DFT results

MgSr6H12Br2 in P-3, no. 147 by DFT (r2SCAN) -> theoretical density 3.64 g cm⁻³, formation energy ΔE_cp relative to the most competing phases 7 meV/atom, E_coh 2.93 eV per atom
Ca2Pd4As3 in I-4m2 by r2SCAN, for the best-conducting or the mean polarisation -> ħω_p of the lowest plasmon (most conductive polarisation or polarisation average) 14.08 eV
PbHgNa2 in Cmcm, no. 63 by r2SCAN+rVV10 -> volume per atom 27.9 A^3/atom
Zn2CaSi2 in I4/mmm, no. 139 by PBEsol, harmonic -> lowest non-acoustic phonon frequency at Γ using the PBEsol functional (negative values denote imaginary modes) -36 1/cm, highest Γ-point phonon frequency without LO-TO splitting (PBEsol) 462 1/cm, PBEsol frequency of the softest cell-doubling mode (negative values denote imaginary modes) 47 1/cm, largest imaginary phonon frequency from PBEsol (shown as negative, 0 if none) -36 1/cm, maximum lattice vibrational frequency at the PBEsol level 462 1/cm
Zr2NaSe3 in P-6m2, no. 187 by PBEsol with the coupling to phonons -> electronic specific heat coefficient γ 16.62 mJ/(mol K²)
AlO2H in R3m, no. 160 by the learned potential PET-MAD, at its own relaxed structure and not DFT's -> MLIP-relaxed volume 7.90 A^3/atom, MLIP formation energy (MLIP-relaxed structures) -2.479 eV per atom, energy relative to competing phases from a machine-learning potential at its own optimized geometries 24 meV/atom [expt.: Al2O3(H2O) (boehmite, Cmcm): formation enthalpy = -1980.7 kJ/mol (298 K); AlO2H (Pnma): volume = 7.38 Å³/atom (diffraction)]
ScCuOS in P4/nmm, no. 129 by hybrid DFT (HSE06) -> computed band gap E_g 2.66 eV
Ti2BC in C2/m by DFT (r2SCAN) -> volume per atom 10.7 A^3/atom
InTi4C2S in P-6m2, no. 187 by DFT (r2SCAN) -> volume per atom 13.8 A^3/atom
B2 RhMg, element: Rh by r2SCAN, with a core hole -> mean E_B(Rh 3d5/2) with the core hole included 305.97 eV, range of Rh 3d5/2 core-level binding energies across sites 0.00 eV
CuY2Si3 in Imm2, no. 44 by DFT (r2SCAN) -> formation energy from the elements -0.78 eV per atom
SnCsCl3 in R3m, no. 160 by G0W0 from r2SCAN -> minimum direct G0W0 band gap (r2SCAN starting point) 2.50 eV, difference between the direct and fundamental band gaps (G0W0 from r2SCAN) 0.00 eV [expt.: SnCsCl3 (cubic perovskite, Pm-3m): band gap = 2.83 eV (powder, 300 K, UV-visible diffuse reflectance)]
AgKBr2 in R-3m, no. 166 by optB86b-vdW -> total magnetic moment per atom 0.00 μB/atom
MoCoLi3O5 in P-1, no. 2 by r2SCAN+U (remark: the magnetic order is undecided) -> largest local moment 2.57 Bohr magnetons, μ_0M_s 0.00 T, energy of the lowest non-ferromagnetic order relative to the ferromagnetic state -11 meV per magnetic atom
LiSbO2 in C2/c by HSE06, on the structure from r2SCAN, of the electrons alone, at long wavelengths -> refractive index n (HSE06) 2.122, optical birefringence from the HSE06 hybrid functional 0.300
La2CuZn in Fm-3m by DFT-PBEsol -> total magnetic moment per atom 0.00 μB/atom
MgCN2 in R3m, no. 160 by DFT (r2SCAN) -> formation energy from the elements -0.58 eV per atom [expt.: MgCN2 (R-3m): formation enthalpy = -61 kcal/mol (298 K)]
InHf2S in P-6m2, no. 187 by DFT (r2SCAN) -> total magnetic moment per atom 0.00 μB/atom
MgBC in P63/mmc by PBEsol, harmonic -> lowest non-acoustic phonon frequency at Γ using the PBEsol functional (negative values denote imaginary modes) 135 1/cm, highest Γ-point phonon frequency without LO-TO splitting (PBEsol) 1054 1/cm, PBEsol frequency of the softest cell-doubling mode (negative values denote imaginary modes) 84 1/cm, largest imaginary phonon frequency from PBEsol (shown as negative, 0 if none) -216 1/cm, maximum lattice vibrational frequency at the PBEsol level 1054 1/cm
TlAgMgCl6 in P312 by optB86b-vdW -> theoretical density 4.11 g cm⁻³, formation energy ΔE_cp relative to the most competing phases 9 meV/atom
InO2H in Pmn2_1, no. 31 by DFT (r2SCAN) -> maximum electromechanical coupling coefficient k_t² 5.5 %, maximum longitudinal piezoelectric coefficient d_33 4.9 pC/N, e_33,max 1.09 C/m², largest g_33 over all crystal orientations 51.0 mV m/N, d_h 4.6 pC/N, largest shear piezoelectric strain constant 5.7 pC/N
AlSCl in P2_1/c, no. 14 by DD-r2SCANH -> bandgap difference (lowest direct − fundamental, DD-r2SCANH) 0.12 eV
Ga3Ir2Ti3 in P-62m, no. 189 by phonons alone in PBEsol, at 300 K -> 300 K mean free path of conduction electrons 4.9 nm
Na5As2H in R3m, no. 160 by r2SCAN with independent particles and r2SCAN's gap, at long wavelengths -> zero-frequency birefringence at the independent-particle level 0.125, static refractive index in the independent-particle approximation 2.55
SnGaSr2 in Amm2, no. 38 by DFT (r2SCAN) -> theoretical density 4.57 g cm⁻³, formation energy ΔE_cp relative to the most competing phases 32 meV/atom, E_coh 3.10 eV per atom, D(E_F) 0.33 per eV per atom
UNiLi3O5 in Cm, no. 8 by DFT (r2SCAN) -> formation energy from the elements -2.48 eV per atom
In2CdBa3 in P-3m1, no. 164 by DFT (r2SCAN) -> formation energy from the elements -0.47 eV per atom
Sn3Pt2PdAc3 in P-62m, no. 189 by DFT (r2SCAN) -> formation energy ΔE_cp relative to the most competing phases -13 meV/atom, D(E_F) 0.31 per eV per atom
Mo2Hg2O7 in P-1, no. 2 by r2SCAN with independent particles and HSE06's gap -> IPA optical dielectric constant 5.72, Abbe number V_d 12.3, difference in optical absorption threshold between polarizations 0.31 eV, theoretical maximum solar cell efficiency for a film 500 nm thick 2.4 %, absorption coefficient at 589 nm 0.00 per μm
PtNb2 in Cmmm, no. 65 by DFT (r2SCAN) -> majority-minus-minority spin polarisation of the current 0.0 %, ω_p,min over all directions 2.03 eV, maximum plasma frequency over all directions 4.36 eV, ρλ product 15.9 10⁻¹⁶ Ω m², ρ_0λ along the optimal transport axis 10.0 10⁻¹⁶ Ω m², ρλ figure of merit along the least favorable axis 33.7 10⁻¹⁶ Ω m²
Ca2Cd5Si in P4/mmm by DFT-PBEsol -> theoretical density 6.21 g cm⁻³, D(E_F) 0.43 per eV per atom
Hg5SbTe4 in I-4m2 by r2SCAN+rVV10 -> total magnetic moment per atom 0.00 μB/atom